First-principles data

Q: What does DFT-PBEsol give for ordered CdGa0.5Al0.5 in C2/m (remark: without LO-TO splitting)?
A: The highest zone-center phonon frequency is 202 cm-1.

Q: What does DFT-HSE06 give for HfOsCoGa in F-43m (on the lattice of HfFeCoGa) (remark: without LO-TO splitting)?
A: The highest zone-center phonon frequency is 261 cm-1.

Q: What does DFT-PBEsol give for CdPd5As in P4/mmm (remark: without LO-TO splitting)?
A: The highest zone-center phonon frequency is 241 cm-1.

Task: estimate the DFT-PBEsol result for LaCuOTe in P4/nmm (remark: without LO-TO splitting).
Answer: highest zone-center phonon frequency 403 cm-1

Q: What does DFT-PBEsol give for TiPt2In in Fm-3m (using the TiNi2In cell parameters) (remark: without LO-TO splitting)?
A: The highest zone-center phonon frequency is 263 cm-1.

Task: estimate the DFT (LDA) result for Cd2Sn2SSe2Te in Pmm2 (remark: without LO-TO splitting).
Answer: highest zone-center phonon frequency 189 cm-1

Q: What does BLYP give for LiScNiSi in F-43m (+2.4% biaxial strain in the (001) plane, other dimensions held) (remark: doubtful: the differences between the cells may be largely numerical noise or rounding; without LO-TO splitting)?
A: The highest zone-center phonon frequency is 417 cm-1.

Task: estimate the DFT-r2SCAN result for Ni3S in Cmcm ((001)-plane biaxial strain: +4.5%) (remark: without LO-TO splitting).
Answer: highest zone-center phonon frequency 411 cm-1

Q: What does DFT-PBEsol give for TiTaMo2O6 in R3 (using the TiVMo2O6 cell parameters) (remark: doubtful: it relaxed to a cell whose proportions differ from the given one's by over 8%; without LO-TO splitting)?
A: The highest zone-center phonon frequency is 680 cm-1.

Task: estimate the DFT-HSE06 result for LaPt3P in P4mm (remark: without LO-TO splitting).
Answer: highest zone-center phonon frequency 399 cm-1

Task: estimate the DFT-PBEsol result for InGa3P3As in R3m ((0001)-plane biaxial strain: -1.5%) (remark: without LO-TO splitting).
Answer: highest zone-center phonon frequency 367 cm-1

Q: What does DFT-PBEsol give for anatase TiO2 in I41/amd (remark: without LO-TO splitting)?
A: The highest zone-center phonon frequency is 618 cm-1.
In the lab, it shows a highest zone-centre phonon of 639 cm⁻¹ (anatase, powder, Raman).